Formula; Symmetry; Theory; Volume per atom [A^3/atom]; measured
Sc6IrTeSe; P-62c; DFT-r2SCAN; 21.2; -
monoclinic FeMo₃B₄; Pm; PET-OMat-S (machine-learned potential); 9.9; -
Tl2CrFCl3; Immm; DFT-PBEsol; 23.5; -
orthorhombic ZrTaAu₈; Cmmm; r2SCAN+D3(BJ)-ATM; 17.8; -
orthorhombic Sr₂Zn₃; Cmce; DFT-PBEsol; 25.0; -
hexagonal CaAs; P6̄2m; DFT-PBEsol; 25.7; volume = 26.39 Å³/atom (diffraction)
trigonal ordered In₀.₂₅Al₀.₇₅As; P3m1; PET-OMat-S (machine-learned potential); 24.9; -
monoclinic In₄AsNSb₂; Pm; N12; 27.3; -